Computed values

C6H10Cl4N4Pt [#2], at a pressure of 3 GPa; r²SCAN+D3(BJ)-ATM; volume 10.8 Å³/atom; vs lab value: C6H10Cl4N4Pt (P-1) at ambient pressure: volume 12.15 Å³/atom (293 K, diffraction)
MoCuSe4 [#2]; DFT (r2SCAN); volume 20.8 Å³/atom